Computed values

β-Sn in I4_1/amd, biaxially strained by +1% in the (001) plane; GFN1-xTB (tight binding); energy difference ΔE with respect to the unstrained lattice 3.483 meV/atom; ⟨σ∥⟩ (tension positive) 2.535 GPa
Li5Sb in R32, -0.8% biaxial strain in the (0001) plane; PET-MAD-S 1.6 (machine-learned potential); energy difference ΔE with respect to the unstrained lattice 0.381 meV/atom; ⟨σ∥⟩ (tension positive) -0.421 GPa
B2 MgAu in Pm-3m; r2SCAN; mean density of states in a window of roughly ±0.2 eV centred on EF 0.258 states/eV per atom; Fermi-surface average of vF 13.66 10⁵ m/s; melting temperature 1319 K; vs experiment: melting point = 1423 K
Hf3SiO8 in C2/m, biaxially strained by +2% in the (010) plane; HSE06@PBE; theoretical smallest valence-to-conduction band gap at the same k-point 4.486 eV
CdTiSi2O7 in C2; r2SCAN (remark: doubtful); electron effective mass m* 2.38 m₀
Mg2SnS3 in Immm; PBEsol; theoretical bandgap 0.9 eV
PtNiAl2 in Pmn2_1; PBE; volume 14 Å^3/atom
rock-salt CaS, under 1.5 GPa pressure; HSE06; theoretical bandgap 3.6 eV; vs experiment: CaS (Fm-3m) at ambient pressure: band gap = 4.4 eV (indirect)
Mn2SeTe in P-6m2, biaxially strained by -0.5% in the (11-20) plane; PBE; volume 21 Å^3/atom
LaBiAl2O6 in I-42m; AM05; electron effective mass m* 0.30 m₀
FePd2Ni3 in P4mm, with the lattice vectors of FeCo2Ni3; LDA; mean density of states in a window of roughly ±0.2 eV centred on EF 1.378 states/eV per atom; degree of spin polarisation around EF -42.68 %; max. atomic spin moment ms 2.326 μB
TaNbTe4 in P-6m2, +1% biaxial strain in the (0001) plane; rev-vdW-DF2; volume 27 Å^3/atom
YSc2InN4 in P2/m; PET-MAD-S 1.6+D3(BJ) (machine-learned potential); min. optical phonon freq. at Γ (imag. as negative) 128.1 cm⁻¹
NbTaSi4 in Pmma; LDA; formation enthalpy -0.4 eV/atom
BiTaO4 in Cmc2_1; PBE; distance from O to its farthest first-shell neighbor 2.401 Å
Ge2SiN4 in Cc, -3% uniaxial strain parallel to [010]; LDA; electron effective mass m* 0.34 m₀
Hf2GeSn in P3m1; PBE; volume 24 Å^3/atom
SbAlP2 in P-4m2, with the lattice vectors of GaAlP2; LDA; theoretical bandgap 0.0 eV
InGa3S4 in P3m1, with the lattice vectors of InGa3Se4; rVV10 (remark: without LO-TO splitting); highest-frequency Γ mode without LO–TO splitting 295 cm⁻¹
Ru2Ni in P-3m1; r2SCAN (remark: doubtful: it includes the strain energy of another functional's geometry); formation enthalpy 0.2 eV/atom
Y-123 (YBa2Cu3O7), -1% uniaxial strain parallel to [100]; WC; theoretical bandgap 0.0 eV
Li2SnPbI6 in P4/m; PBE; mh* (harmonic average over directions) 0.159 m₀
Pt2GeSi in Pmc21; PET-OMAD-S (machine-learned potential); formation enthalpy -0.6 eV/atom
SrMgSeTe in R3m, with the lattice vectors of BaMgSeTe; PBE0@PBE; theoretical smallest valence-to-conduction band gap at the same k-point 2.877 eV